AlB2-type MnB2 by optPBE-vdW -> V/N 7.8 Å³/atom; vs experiment: volume = 7.92 Å³/atom (diffraction)
Al2 Ga1 N3 [P63mc], (0001) biaxial strain, ε_∥ = +1%, ε_⊥ = 0 by r²SCAN -> mean nearest-neighbour distance 1.910 Å, shortest center-to-vertex distance in the Al coordination polyhedron 1.901 Å, largest Al–ligand distance in the first coordination shell 1.915 Å
ordered Sn0.4Si0.6 [R3m] by r²SCAN -> density of states N(E) averaged over approximately E_F ± 0.2 eV 0.018 states/eV per atom
Cd1 Hg1 Se1 Te3 Zn2 [Cm], -1% (001) biaxial strain by sX-LDA -> calculated smallest direct gap 0.913 eV
Ga1 Rh7 [Fm-3m], under uniaxial strain of +1.6% in the [001] direction by PBEsol -> density of states N(E) averaged over approximately E_F ± 0.2 eV 1.042 states/eV per atom, ΔE vs. the undeformed cell 2.925 meV per atom, uniaxial stress σ (positive in tension) 4.246 GPa
ordered GaP0.8Sb0.2 [Imm2], +1% (100) biaxial strain by PET-MAD-S 1.6 (machine-learned potential) -> frequency of the lowest Γ-point optical mode (negative values denote imaginary frequencies) 63.77 cm^-1
Co1 Cu1 [Pm-3m] by LDA -> V/N 10.5 Å³/atom
Ca1 Se1 [P63/mmc] by LDA -> V/N 24.8 Å³/atom
PbGe5 [P3m1] by PBEsol -> E_f 0.15 eV per atom
ordered Sc0.5In0.5N [I41/amd], +1.5% (001) biaxial strain by MN15 -> calculated smallest direct gap 4.389 eV
F8 Na6 Sr1 [R-3], using the SrAg6F8 cell parameters by HSE06+BSE (remark: doubtful: differences from other cells or methods may come from unequal k-meshes, smearings or other settings) -> lowest direct exciton binding energy 1.865 eV, lowest bright exciton energy 5.487 eV, index of refraction n at a wavelength of 589 nm accounting for electron-hole attraction 1.446
BeOsPb [I4mm] by PBEsol -> frequency of the lowest Γ-point optical mode (negative values denote imaginary frequencies) 69.46 cm^-1
Mg1 O6 Ra2 Se1 [Fm-3m] by r²SCAN -> E_f -2.10 eV per atom
Cs2SrFeO6 [Fm-3m] by PBEsol (remark: not the ground state) -> magnetic moment 0.60 Bohr magnetons per atom
Ag1 Al1 Se4 Zn2 [I-42m] by DD-r²SCANH+SOC -> calculated band gap 2.55 eV
Ag2 In2 S3 Se1 [Pm] by r²SCAN -> density ρ 4.991 g/cm3, mean nearest-neighbour distance 2.464 Å, a-axis lattice constant 5.823 Å, lattice parameter b 4.212 Å, lattice constant c 8.418 Å, angle β between the conventional lattice vectors a and c 90.26 degrees
ordered AlP0.75As0.25 [P-4m2], +1.6% strain along [100], no Poisson relaxation by MN12-SX -> calculated smallest direct gap 2.185 eV
Au1 Ba1 O2 [P63/mmc], strained +1.12% in shear between [0001] and [11-20] by HSE06 (remark: doubtful: the run may have ended in a false, metastable or unconverged electronic or spin state) -> frequency of the lowest Γ-point optical mode (negative values denote imaginary frequencies) -529.8 cm^-1
Al2 La2 S3 Se1 [Pm] by PBEsol (remark: doubtful) -> static k value 29.4
CaZnPN [P4/nmm] by r²SCAN -> density of states N(E) averaged over approximately E_F ± 0.2 eV 0.136 states/eV per atom
Al1 As1 B3 N3 [Cm] by PBEsol -> E_f -0.55 eV per atom
C2H2O4 [P21/c], at 3 GPa by rVV10 -> V/N 8.4 Å³/atom; vs experiment: C2H2O4 (P21/c) at ambient pressure: volume = 9.57 Å³/atom (156 K, diffraction)
CuY2ScN [P4/mmm] by PBEsol -> incompressibility 97 GPa
B1 Ru3 Ta1 [Pm-3m] by HSE06 -> density of states N(E) averaged over approximately E_F ± 0.2 eV 0.189 states/eV per atom
Ag1 Ge2 Ta1 [P4/nmm] by PBEsol -> E_f -0.10 eV per atom
Br1 Cl5 In1 Li2 Rb1 [P1] by r²SCAN -> conduction-band effective mass 0.86 m0
B2 Mo1 W2 [P4/mbm] by SevenNet-0 (machine-learned potential) (remark: without LO-TO splitting) -> ω_max(Γ) 584 cm^-1
C1 Ca2 Os2 Si2 [C2/m] by r²SCAN -> density of states N(E) averaged over approximately E_F ± 0.4 eV 0.338 states/eV per atom, maximum zone-centre phonon frequency ω_max of the modelled cell 917.7 cm^-1
B4 V1 Zr2 [Immm], -1.2% (001) biaxial strain by r²SCAN (remark: without LO-TO splitting) -> ω_max(Γ) 875 cm^-1
Ag1 Cu1 Zn2 [Fm-3m] by N12 -> V/N 14.2 Å³/atom
Pb2 Rh1 [Fm-3m] by r²SCAN -> density ρ 11.87 g/cm3, mean nearest-neighbour distance 2.864 Å, a-axis lattice constant 6.615 Å, average distance from the Pb site to its 4 nearest neighbors 2.864 Å
CaSbO2Cl [P21/m], -2% biaxial strain in the (001) plane by GW (G₀W₀@HSE06) -> calculated band gap 5.37 eV